Compound & Space group & System & Theory & Remark & Result & experiment \\
\hline
Ta3Te & Pm-3n & - & r2SCAN+SOC & - & cell volume per atom 18 Å³ per atom & - \\
Ti3As4 & Pnma & - & LDA & doubtful: it includes the strain energy of another functional's geometry & formation energy -0.7 eV per atom & - \\
pyrochlore Lu$_{2}$O$_{7}$V$_{2}$ & - & uniaxial strain ε = +2.4% along [110] & MACE-MPA-0 (machine-learned potential) & without LO-TO splitting & highest Γ-point phonon frequency 654 cm^-1 & - \\
NbNi3 & Pmmn & +1.6% biaxial strain in the (010) plane, other dimensions held & HSE06 & - & computed electronic band gap 0.0 eV & - \\
AgCu$_{3}$Ni & R3m, rhombohedral & - & HSE06 & - & computed electronic band gap 0.0 eV & - \\
HIrS2 & P3m1 & - & PET-OMat-S (machine-learned potential) & - & lowest optical phonon frequency at Γ (imaginary shown as negative) 293.9 cm^-1 & - \\
HgMg$_{3}$Te$_{4}$ & P$\bar{4}$3m, cubic & uniaxial strain ε = -1.5% along [001] & PET-OMat-S (machine-learned potential) & - & E$_{strain}$ 0.340 meV per atom; uniaxial stress (tension positive) -0.226 GPa & - \\
Ba$_{2}$LaO$_{6}$Zr & C2/m, monoclinic & pressure: 12 GPa & SCAN+rVV10 & - & density of electronic states g(E) within roughly 0.2 eV on either side of the Fermi level 0.745 states/eV per atom & - \\
Ga$_{2}$Hf & Cmcm, orthorhombic & - & HSE06 & - & cell volume per atom 18 Å³ per atom & Ga2Hf (I41/amd): volume = 17.36 Å³/atom (diffraction) \\
Ca2Pd2Sn & Immm & - & HISS & - & cell volume per atom 23 Å³ per atom & - \\
AgGaZr$_{4}$ & I422, tetragonal & under uniaxial strain of -2.4% in the [100] direction, other dimensions fixed & LDA & - & computed electronic band gap 0.0 eV & - \\
InN$_{3}$Zr$_{2}$ & C2/m, monoclinic & - & HISS & - & density of electronic states g(E) within roughly 0.4 eV on either side of the Fermi level 0.150 states/eV per atom & - \\
K$_{2}$O$_{4}$PTl & I$\bar{4}$2m, tetragonal & - & mBJ & - & electron band mass 1.44 m_0 & - \\
Pb2CdSeTe2 & Imm2 & - & HSE06 & - & formation energy -0.5 eV per atom & - \\
Cu$_{2}$GeMgTe$_{4}$ & I$\bar{4}$2m, tetragonal & - & r2SCAN & - & harmonic mean of the directional hole effective masses 0.159 m_0; highest phonon frequency at q = 0 for the cell used in the calculation 262.4 cm^-1 & - \\
Sn2TiS3Se3 & P3m1 & - & r2SCAN+D3(BJ)-ATM & - & electron band mass 0.86 m_0 & - \\
PbBiO2F & P21/m & - & SevenNet-l3i5 (machine-learned potential) & - & formation energy -1.6 eV per atom & - \\
Na2Ca2AsP & P-4m2 & - & HSE06 & doubtful: it includes the strain energy of another functional's geometry & excess enthalpy over a mechanical mixture of F$\bar{4}$3m NaCaP and F$\bar{4}$3m NaCaAs 2.086 meV per atom & - \\
CaGe & Cmcm & - & PBEsol & - & density of electronic states g(E) within roughly 0.4 eV on either side of the Fermi level 0.433 states/eV per atom; highest phonon frequency at q = 0 for the cell used in the calculation 221.4 cm^-1 & - \\
MgV2O6 & C2/m & -2.4% biaxial strain in the (010) plane, other dimensions held & HSE06 & - & lowest optical phonon frequency at Γ (imaginary shown as negative) 106.9 cm^-1 & - \\
PdCu2Sn2 & P-6m2 & - & r2SCAN & - & cell length a 4.436 Å; length of lattice vector c 5.276 Å; mass density 8.695 g cm⁻³; mean nearest-neighbor separation 2.562 Å & - \\
MoN & P6$_{3}$/mmc, hexagonal & pressure: 1.5 GPa & r2SCAN & - & ρ$_{ph}$(300 K) in the ab plane 13.32 micro-ohm cm; c-axis electron-phonon resistivity at 300 K 55.72 micro-ohm cm; total EPC strength λ 0.726; mean free path of electrons at 300 K 4.690 nm & - \\
B1 CdSe & - & pressure: 2 GPa & vdW-DF3-opt1 & - & cell volume per atom 22 Å³ per atom & CdSe (P63mc) at ambient pressure: volume = 28.05 Å³/atom (diffraction) \\
B$_{4}$TaZr & P6/mmm, hexagonal & - & LDA & - & cell volume per atom 9 Å³ per atom & - \\
InNb$_{2}$S$_{8}$Sc & P2, monoclinic & - & PBEsol & doubtful: differences from other cells or methods may come from unequal k-meshes, smearings or other settings & highest phonon frequency at q = 0 for the cell used in the calculation 389.5 cm^-1 & - \\
GaInSb$_{2}$ & P$\bar{4}$m2, tetragonal & shear strain of +5.4% between the [110] and [001] directions & SOGGA & without LO-TO splitting & highest Γ-point phonon frequency 210 cm^-1 & - \\
ZnGeO3 & C2/c & - & r2SCAN & - & cell volume per atom 11 Å³ per atom & - \\
TaTi2Ru & P4/mmm & on the lattice of ZrTi2Ru & TM & - & density of electronic states g(E) within roughly 0.2 eV on either side of the Fermi level 0.938 states/eV per atom; Fermi velocity averaged over the Fermi surface 3.403 10⁵ m/s & - \\
CuGa$_{2}$Ti & P4/mmm, tetragonal & - & PBEsol & - & elastic stiffness constant C$_{13}$ 92.26 GPa; elastic stiffness constant C$_{33}$ 215.3 GPa; elastic stiffness constant C$_{44}$ 87.64 GPa; intraband plasma frequency ω$_{p}$ (isotropic average) 4.610 eV; unscreened plasma energy in the basal plane 4.306 eV; free-carrier plasma energy in the c direction 5.163 eV & - \\
CMn2 & P-3m1 & - & MACE-MPA-0 (machine-learned potential) & without LO-TO splitting & highest Γ-point phonon frequency 540 cm^-1 & - \\
Mo$_{3}$Ta$_{4}$ & I4/mmm, tetragonal & - & MACE-MPA-0 (machine-learned potential) & - & lowest optical phonon frequency at Γ (imaginary shown as negative) 56.39 cm^-1 & - \\
CGe$_{5}$PbSi & Pmm2, orthorhombic & - & PET-OMAD-S (machine-learned potential) & - & formation energy 0.4 eV per atom & - \\